Calculated properties

When Al1 Hf1 Zr1 in P6<sub>3</sub>/mmc, no. 194 is calculated with r2SCAN-L, the density of states within about 0.4 eV of the Fermi energy is 0.878 states/eV per atom and the Zr<sub>2</sub>Al–Hf<sub>2</sub>Al mixing energy (P63/mmc endmembers as reference) is 8.399 meV per atom. When a substitutional Zn impurity at the In site (next to 3 P and 1 Sb) in Ga1 In2 P2 Sb1 in Cm, no. 8 (sublattice concentration 1/12) is calculated with DFT-r2SCAN, the length of lattice vector a is 13.99 Å, the unit cell dimension b is 4.103 Å, the lattice parameter c is 6.020 Å, the ⟨d<sub>NN</sub>⟩ (dopant site, 4-fold coordination) is 2.466 Å and the relative variation of the volume per atom is -1.718 %. When the (10-10) surface of Fe6SiGe2 in P-62m (11.2 Å film) is calculated with PBEsol+DMFT, the max. long-lived d moment (PM state) is 2.220 μB and the largest instantaneous d-shell magnetic moment is 2.544 μB. We ran PET-OMat-S (machine-learned potential) on a substitutional Bi impurity at the Se site (site 1 of 2) in Be1 Cd1 Se2 in Pna2<sub>1</sub>, no. 33 (sublattice concentration 1/16) and found that its substitution energy is 2.9 eV. When Al5 As2 P3 in Cm, no. 8 is calculated with mBEEF, the reciprocal of the direction-averaged inverse hole effective mass is 0.373 m_0. When the (11-20) surface plane of Cs1 K1 Na2 Te2 in P-3m1, no. 164 (10.7-Å-thick slab) is calculated with sX-LDA, the calculated E<sub>gap</sub> is 2.0 eV. When Cu2SiS3 in Imm2 is calculated with r2SCAN+D4, the average volume per atom is 17 Å³/atom. We ran r2SCAN+rVV10 on a neutral Co vacancy in NbCoP in P31m (27-atom cell) and found that its density of states within about 0.4 eV of the Fermi energy is 0.733 states/eV per atom. We ran rVV10 on a neutral Pt interstitial in Pt5PdSe12 in C2/m (36-atom cell, from the pure elements) and found that its E<sub>form</sub> is 1.2 eV. When a substitutional Se impurity at the C site in C1 N1 in Pnnm, no. 58 (dopant: Se, 6.25%) is calculated with DFT-HSE06, the calculated largest E<sub>g</sub> near the Fermi energy is 2.509 eV and the calculated E<sub>gap</sub> (HOMO-LUMO) is 2.509 eV. We ran DFT-r2SCAN on C1 In2 O7 Ta2 in P1, no. 1 (pair arrangement: intermediate) and found that its length of lattice vector a is 7.117 Å, its unit cell dimension b is 7.178 Å, its lattice parameter c is 7.581 Å and its minimum distance between the two carbon atoms is 3.118 Å. We ran OFR2 on a neutral Sc antisite on the Sb site (site 1 of 2) in P1 S1 Sb2 Sc4 in P2/m, no. 10 (pure-element reservoirs, 32-atom supercell) (remark: doubtful: it includes the strain energy of another functional's geometry) and found that its E<sub>form</sub> is 4.2 eV. We ran BLYP on the (10-10) surface of Fe3Al in P63/mmc (8.8 Å film) and found that its magnetization M is 1.7 μ_B/atom. When the (110) surface plane of Mg2 Ti1 Zr1 in P4mm, no. 99 (10.5-Å-thick slab) is calculated with WC (remark: doubtful: it includes the strain energy of another functional's geometry), the specific surface energy is 1.4 J/m². We ran vdW-DF-C09 on the (101) surface plane of Br2 Cl4 K2 Mn1 in I4/mmm, no. 139 (5.7-Å-thick slab) and found that its electron affinity is 5.1 eV. We ran SOGGA on Br6 Mg1 Rb1 Sb1 in P312, no. 149 (remark: doubtful: it includes the strain energy of another functional's geometry) and found that its ΔE<sub>f</sub> is -1.3 eV/atom. We ran DFT-r2SCAN on the (100) surface plane of Mo1 Ru1 in C2, no. 5 (14.0-Å-thick slab) and found that its specific surface energy is 2.8 J/m². We ran DFT-r2SCAN on Li1 Pb1 Rh1 Ti1 in F-43m, no. 216 and found that its median optical transition energy is 2.593 eV. We ran DFT-HSE06 on a neutral Sn antisite on the W site (next to 1 S and 5 Se) in S4 Se4 Sn1 W3 in Pm, no. 6 (pure-element reservoirs, 24-atom supercell) (remark: doubtful: it includes the strain energy of another functional's geometry) and found that its E<sub>form</sub> is 4.3 eV. We ran SCAN on a substitutional Ir impurity at the Pt site in Al5 Pt1 in I4/mcm, no. 140 (sublattice concentration 1/4) (remark: doubtful: it includes the strain energy of another functional's geometry) and found that its substitution energy is 0.1 eV. We ran DFT (LDA) on the (101) surface plane of Fe1 Hf3 Rh2 in P4/mmm, no. 123 (11.9-Å-thick slab) and found that its magnetization M is 0.0 μ_B/atom. When Pb substituting for Ir in IrCuAl2 in Cmme (25% Pb) is calculated with DFT-r2SCAN, the length of lattice vector a is 5.460 Å, the unit cell dimension b is 7.731 Å, the lattice parameter c is 5.450 Å, the ⟨d<sub>NN</sub>⟩ (dopant site, 14-fold coordination) is 2.935 Å and the relative variation of the volume per atom is 8.198 %. We ran DFT-PBEsol on N1 P1 Sc2 in P4/mmm, no. 123 and found that its density of states within about 0.4 eV of the Fermi energy is 0.098 states/eV per atom, its G<sub>VRH</sub> is 95.73 GPa, its VRH Young's modulus is 231.4 GPa, its ScN–ScP mixing energy (Fm-3m endmembers as reference) is 404.4 meV per atom, its polycrystalline Poisson's ratio ν (Hill average) is 0.209 and its longitudinal wave speed c<sub>L</sub> in a polycrystal is 8.295 km s⁻¹. We ran PET-OMat-S (machine-learned potential) on Ni2 Sn1 Zr1 in P6<sub>3</sub>/mmc, no. 194 and found that its average volume per atom is 16 Å³/atom. When Ni2 Sn1 Zr1 (Fm-3m) is measured, the volume is 15.45 Å³/atom (diffraction). We ran r2SCAN+D3(BJ) on a substitutional Ir impurity at the In site in beta-indium monoselenide in P6<sub>3</sub>/mmc, no. 194 (sublattice concentration 1/16) and found that its length of lattice vector a is 4.020 Å, its lattice parameter c is 16.79 Å, its ⟨d<sub>NN</sub>⟩ (dopant site, 4-fold coordination) is 2.437 Å and its relative variation of the volume per atom is -1.468 %. We ran DFT-HSE06 on a substitutional Zr impurity at the Cu site in 3R-copper indium oxide (sublattice concentration 1/13) and found that its calculated largest E<sub>g</sub> near the Fermi energy is 1.055 eV and its calculated E<sub>gap</sub> (HOMO-LUMO) is 0.000 eV. We ran MVS on the (010) surface of ScAlGe in Cmcm (19.6 Å film) and found that its density of states within about 0.2 eV of the Fermi energy is 0.272 states/eV per atom. We ran DFT-r2SCAN on Al8 B18 Zr1 in R-3m, no. 166 (dopants far apart) and found that its length of lattice vector a is 9.013 Å, its lattice parameter c is 20.10 Å and its minimum distance between the two zirconium atoms is 5.204 Å. When Al4 Ga2 N3 P3 in Cm, no. 8 is calculated with DFT-HSE06, the calculated largest E<sub>g</sub> near the Fermi energy is 1.058 eV and the calculated E<sub>gap</sub> (HOMO-LUMO) is 1.058 eV. We ran DFT-HSE06 on the (10-10) surface plane of Fe6 Ge2 P1 in P-62m, no. 189 (21.8-Å-thick slab) and found that its density of states within about 0.2 eV of the Fermi energy is 0.304 states/eV per atom, its spin polarization near E<sub>F</sub> is 14.39 % and its max. atomic spin moment m<sub>s</sub> is 3.101 μB. When a substitutional Bi impurity at the Hf site in hafnium tritelluride in P2<sub>1</sub>/m, no. 11 (sublattice concentration 1/8) is calculated with optB88-vdW, the density of states within about 0.4 eV of the Fermi energy is 0.354 states/eV per atom. When the (101) surface plane of Au4 Nb1 in I4/mmm, no. 139 (8.6-Å-thick slab) is calculated with DFT-r2SCAN, the E<sub>vac</sub> − E<sub>F</sub> is 4.8 eV.